Simulation summary

VMoO5 (vanadyl molybdate) (space group P4/n, tetragonal), Sb(V) defect, substitution level 1/4 by revPBE0 (remark: doubtful) → calculated largest spacing between adjacent energy levels near the Fermi level 1.846 eV; vs experiment: undoped VMoO5 (P4/n): band gap 1.6 eV (photoacoustic spectroscopy)
Gd2Mo3O12 (gadolinium molybdate) (space group P-42_1m, tetragonal) by MS1 → calculated largest spacing between adjacent energy levels near the Fermi level 3.838 eV, calculated gap between the highest occupied and lowest unoccupied levels 3.838 eV
ordered SnSe1.5Te0.5 (space group Pm, monoclinic), Ge(Sn) defect (next to 5 Se and 1 Te), substitution level 1/8 by HSEsol → calculated largest spacing between adjacent energy levels near the Fermi level 0.209 eV, calculated gap between the highest occupied and lowest unoccupied levels 0.209 eV
Al4BGaN6 (space group P3, trigonal) by HISS → calculated largest spacing between adjacent energy levels near the Fermi level 6.338 eV, calculated gap between the highest occupied and lowest unoccupied levels 6.338 eV
ordered PbS0.75Te0.25 (space group Pm, monoclinic), v(Pb)^{0} defect (site 1 of 4), 32 atoms/cell by r²SCAN+rVV10 → calculated largest spacing between adjacent energy levels near the Fermi level 0.827 eV, calculated gap between the highest occupied and lowest unoccupied levels 0.000 eV
Cd3S3TeZn (space group P1, triclinic), Sb(Cd) defect (site 2 of 6), substitution level 1/12 by r²SCAN0 (remark: doubtful) → calculated largest spacing between adjacent energy levels near the Fermi level 1.563 eV
O9Pb3Ti2Zr (space group Pm, monoclinic) by DFT (r2SCAN) → calculated largest spacing between adjacent energy levels near the Fermi level 2.443 eV, calculated gap between the highest occupied and lowest unoccupied levels 2.443 eV
Pb7S2Se5 (space group C2/m, monoclinic) by BEEF-vdW → calculated largest spacing between adjacent energy levels near the Fermi level 0.490 eV, calculated gap between the highest occupied and lowest unoccupied levels 0.490 eV